Computed values

1. ZnCrO(PO4) in C2/c: DFT-HSE06 magnetization M 0.00 Bohr magnetons per atom
2. orthorhombic trilithium hexafluoroaluminate: DFT-r2SCAN magnetization M 0.00 Bohr magnetons per atom
3. monoclinic Ca₅Si₂N₆(113̄) in C2/m: DFT-r2SCAN surface formation energy 1.17 J/m2
4. tetragonal sodium tetrathiostannate in P4̄2₁c: a photovoltaic cell's simulation (drift-diffusion, with HSE06's gap and AMSET on r2SCAN's bands) power conversion efficiency under 405 nm laser illumination 0.00 %
5. monoclinic Mn₅O₈ in C2/m: r2SCAN+U, at 300 K with vibrations atomic volume at room temperature with phonon contributions (r2SCAN+U) 10.62 Å³/atom [measured: volume 10.42 Å³/atom (diffraction)]
6. tetragonal ZrTaN in P4/nmm: DFT-PBEsol shear elastic modulus 102 GPa, Young modulus 267 GPa
7. tetragonal germanium ditelluride in I4̄2d: rev-vdW-DF2 calculated Eg 0.00 eV [measured: GeTe2 (amorphous): optical gap 0.85 eV (film, as-deposited, 100 nm thick, Tauc plot)]
8. cubic Rb₂LiSbCl₆ in Fm3̄m: DFT-r2SCAN shear elastic modulus 12 GPa, Young modulus 31 GPa
9. fresnoite-type Cs₂V₃O₈: DFT-r2SCAN cell volume per atom 18.6 Å³/atom [measured: volume 18.47 Å³/atom (294 K, diffraction)]
10. orthorhombic Ti₃ZnN in Cmcm: PBEsol+DMFT at 600 K with a fixed double counting, paramagnetic DMFT gap in the paramagnetic phase 0.0 eV, DMFT mass enhancement 1.18, electronic specific heat coefficient γ per formula unit from dynamical mean-field theory 11.1 mJ/(mol K²), largest unscreened (instantaneous) local moment along one axis within DMFT 1.62 μ_B, largest PM-state long-lived site magnetic moment along one axis calculated with DMFT 0.15 μ_B
11. Ca3SbN in Pm-3m: AFQMC on the volume (against r2SCAN) relative AFQMC correction to the equilibrium volume 0.2 %
12. monoclinic MgSiAsP in Cc: DFT-r2SCAN magnetization M 0.00 Bohr magnetons per atom